First-principles data

vanadium disilicide (space group I4/mmm, #139) by r²SCAN => mean atomic volume 12.7 Å³/atom [measured: VSi2 (P6422): volume = 12.82 Å³/atom (diffraction)]
cubic cadmium(II) sulfide (space group F-43m, #216), -0.75% uniaxial strain along [111] by PET-OMat-S (machine-learned potential) (remark: without LO-TO splitting) => highest-frequency Γ mode without LO–TO splitting 218 cm⁻¹ [measured: CdS (F-43m): highest zone-centre phonon = 246 cm⁻¹ (film, 4.1 nm, 100 K, in situ resonant Raman)]
Be2TaVC2 (space group P-6m2, #187), +1.5% biaxial strain in the (10-10) plane, other dimensions held by PBEsol => mean density of states in a window of roughly ±0.2 eV centred on EF 0.497 states/eV per atom, elastic strain energy 6.370 meV per atom, direction-averaged in-plane stress σip (positive for tension) 8.549 GPa
WSnMo2Te8 (space group P3m1) by r²SCAN => mean density of states in a window of roughly ±0.4 eV centred on EF 0.216 states/eV per atom
HfTi3Nb2N6 (space group P3m1, #156) by r²SCAN+SOC => calculated Eg 0.00 eV
CsLaBi2O7 (space group P4/mmm), on the lattice of CsLaNb2O7 by r²SCAN (remark: doubtful) => mean density of states in a window of roughly ±0.4 eV centred on EF 0.046 states/eV per atom
ordered Ge0.75Si0.25 (space group P3m1, #156), +5.4% shear strain between [1-100] and [0001] by Tersoff (force field) => elastic strain energy 10.32 meV per atom, shear stress component 2.752 GPa
aluminium monoselenide, sheet by r²SCAN+SOC (remark: doubtful) => me* 0.50 m0